Computed values

* potassium pentafluoroaluminate (space group No. 123): DFT (PBEsol) lattice constant a 5.896 Å, lattice constant c 3.718 Å; vs expt.: a = 5.97, c = 3.7 Å (Cs2MnF5 structure type, tetragonal, powder)
* CoNi₃Si₈ (space group No. 65), neutral missing Si atom (VSi) (next to 4 Ni), 24-site supercell: DFT (PBE) density of states within about 0.4 eV of the Fermi level 0.264 states/eV per atom
* HfScW₂V₂ (space group No. 44): optB88-vdW formation energy 0.00 eV/atom
* K₂SbNbO₆ (space group No. 6): HSE06@PBE calculated widest gap near the Fermi level 2.326 eV, calculated gap between filled and empty levels 2.326 eV
* ReWMoO₉ (space group No. 10): revPBE (remark: doubtful: it includes the strain energy of another functional's geometry) formation energy -1.75 eV/atom
* ordered GaTe₀.₇₅S₀.₂₅ (space group No. 156), neutral S antisite on the Te site (STe) (site 3 of 3), -2% biaxial (0001) strain, 32-atom supercell, elemental reference states: PBE+D3(BJ) formation energy -0.91 eV
* ordered Cd₀.₅Zn₀.₅Se (space group No. 115): HSE06@PBE calculated band gap 1.71 eV; vs expt.: Cd0.5Zn0.5Se (alloy, F-43m): band gap 2.1 eV (experimental value quoted from Adachi's 2009 compilation)
* CrAlB₃ (space group No. 8): PET-OMat-S (machine-learned potential) lowest optical phonon at the zone centre (negative if imaginary) 248.3 cm⁻¹